{"compound": "Al₂O₃", "space_group": "Amm2, no. 38", "experiment": "Al2O3 (phase not stated): electronic permittivity 3.1", "method": "r2SCAN meta-GGA", "optical dielectric constant calculated with r2SCAN": 2.49}
{"compound": "LaMgGaTe₄", "space_group": "Pnma, no. 62", "method": "r2SCAN meta-GGA", "optical dielectric constant calculated with r2SCAN": 7.51}
{"compound": "ScF₃", "space_group": "P222₁, no. 17", "method": "r2SCAN meta-GGA", "optical dielectric constant calculated with r2SCAN": 2.51}
{"compound": "post-aragonite BaCO₃", "method": "r2SCAN meta-GGA", "optical dielectric constant calculated with r2SCAN": 3.06}
{"compound": "Bi₂O₃", "space_group": "Fdd2, no. 43", "method": "r2SCAN meta-GGA", "optical dielectric constant calculated with r2SCAN": 5.41}
{"compound": "CaSO₄", "space_group": "R3m, no. 160", "experiment": "CaSO4 (anhydrite, Cmcm): electronic permittivity 2.5 (polycrystal, at optical frequencies)", "method": "r2SCAN meta-GGA", "optical dielectric constant calculated with r2SCAN": 2.16}
{"compound": "Ca2SiO4", "space_group": "Fd-3m", "method": "r2SCAN meta-GGA", "optical dielectric constant calculated with r2SCAN": 3.20}
{"compound": "PON", "space_group": "I2₁2₁2₁, no. 24", "method": "r2SCAN meta-GGA", "optical dielectric constant calculated with r2SCAN": 3.04}
{"compound": "NbO(PO₄)", "space_group": "I4̄m2, no. 119", "method": "r2SCAN meta-GGA", "optical dielectric constant calculated with r2SCAN": 4.60}
{"compound": "Y₂O₃", "space_group": "I4̄2d, no. 122", "experiment": "Y2O3 (Ia-3): electronic permittivity 3.7 (from n squared)", "method": "r2SCAN meta-GGA", "optical dielectric constant calculated with r2SCAN": 3.81}
{"compound": "NbVO₅", "space_group": "Pnma, no. 62", "method": "r2SCAN meta-GGA", "optical dielectric constant calculated with r2SCAN": 4.84}
{"compound": "β-cristobalite AlPO₄", "space_group": "F4̄3m, no. 216", "experiment": "AlPO4 (P3221): electronic permittivity 2.35 (along c, optical value quoted from Weber's handbook)", "method": "r2SCAN meta-GGA", "optical dielectric constant calculated with r2SCAN": 1.95}